First-principles data

Compound  Symmetry  Case  Theory  Remark  Result  observed
Mn3SnC  Pm-3m  -2% biaxial strain in the (001) plane  PBEsol  -  DOS within ~0.2 eV of EF 0.757 states/eV per atom; spin polarisation in the vicinity of the Fermi level -37.87 %; maximum site-projected spin moment 1.098 Bohr magnetons  unstrained Mn3SnC (cubic antiperovskite, Pm-3m): ordered moment = 2.5 μB (for Mn, 6 K, neutron powder diffraction)
Zr2Si3Ge5  R3m  -  PET-MAD-S 1.6 (machine-learned potential)  -  atomic volume 24 Å³/atom  -
antifluorite magnesium germanide  -  -  PBEsol  -  atomic volume 21 Å³/atom  -
body-centered cubic titanium  -  -  TPSS  -  DOS within ~0.2 eV of EF 2.147 states/eV per atom; average band velocity magnitude at EF 3.126 10⁵ m/s  -
Cs2IBr  Fm-3m  +1.6% biaxial strain in the (001) plane, other dimensions held  PBEsol  -  static relative permittivity 10  -
mohite (dicopper tin trisulfide)  -  -  PBEsol0  doubtful: the step to a band edge, which was taken from another method's bands, may not hold here  calculated band gap 1.0 eV  -
Zr5Te2Se2  C2/m, #12  +2% biaxial strain in the (100) plane, other dimensions held  LDA  -  nearest-neighbor distance averaged over all atoms 2.788 Å; min. Se–1NN distance 2.722 Å; largest Se–ligand distance in the first coordination shell 2.832 Å  -
YInAlN3  I4mm  -  PBEsol  -  calculated minimum vertical band gap 1.000 eV  -
1T-hafnium disulphide  P-3m1, #164  +1% uniaxial strain along [1-100]  LDA  -  hole effective mass (harmonic mean over directions) 0.624 m0  -
vacancy-ordered double perovskite Cs2SnCl6  Fm-3m  -  PBEsol  -  ΔEf -1.6 eV per atom  -
ordered SnSe0.25Te1.75  Pm, #6  -  r2SCAN+rVV10  doubtful: it includes the strain energy of another functional's geometry  ΔEf -0.2 eV per atom  -
1T-palladium ditelluride  -  -  PBE  -  DOS within ~0.2 eV of EF 0.502 states/eV per atom; average band velocity magnitude at EF 6.211 10⁵ m/s  -